Simulation summary

Within GGA-PBEsol, ScAl2N3 in Cmc21 is found to have an atomic volume of 11.4 Å^3/atom.

Within MACE-MPA-0 (machine-learned potential), NaAlSe2 in C2 (+1.2% uniaxial strain along [010]) is found to have an atomic volume of 37.0 Å^3/atom. In experiments on unstrained NaAlSe2 (C2/c), the volume is 24.88 Å³/atom (diffraction).